| compound | space group | case | experiment | theory | remark | result |
|---|---|---|---|---|---|---|
| orthorhombic Mg2GeZnO4 | Pmm2 | - | - | rVV10 | - | calculated band gap 1.3 eV |
| rhombohedral ordered Ca0.5Sr0.5S0.5Te0.5 | R3m | - | - | DFT (r2SCAN) | - | calculated band gap 1.9 eV |
| cubic Mg2Sc6O | Fm-3m | - | - | HISS | - | volume 21 Å³/atom |
| trigonal ordered Hf0.5Ti0.5SeTe | P3m1 | - | - | hybrid DFT (HSE06) | - | density of states within about 0.2 eV of the Fermi level 0.154 states/eV per atom |
| hexagonal Zr4SnC2As | P-6m2 | - | - | r2SCAN+SOC | doubtful: the average over energy may be far from the value at the Fermi level itself, and can even change the other way | density of states within about 0.2 eV of the Fermi level 0.285 states/eV per atom |
| tetragonal germanium disulfide | P42/nmc | - | GeS2 (I-42d): volume = 22.88 Å³/atom (diffraction) | rVV10 | - | volume 23 Å³/atom |
| orthorhombic GaAl2P2N | Imm2 | - | - | mBEEF | - | calculated band gap 1.2 eV |
| orthorhombic NbVB2 | Pmc21 | - | - | r2SCAN+SOC | - | density of states within about 0.2 eV of the Fermi level 0.247 states/eV per atom |
| tetragonal BaTiN2 | I-42d | - | - | DFT (r2SCAN) | - | volume 17 Å³/atom |
| tetragonal YRu2Sb2 | I4/mmm | - | - | PET-OMat-S (machine-learned potential) | - | volume 21 Å³/atom |
| cubic TiPtNiAl | F-43m | - | - | optB88-vdW | - | density of states within about 0.2 eV of the Fermi level 0.875 states/eV per atom; mean Fermi velocity 2.881 10⁵ m/s |
| rhombohedral Sb | R-3m | +1% biaxial strain in the (11-20) plane | - | DFT (PBEsol) | doubtful: the k-mesh, or the interpolation on it, may be too coarse | density of states within about 0.2 eV of the Fermi level 0.072 states/eV per atom |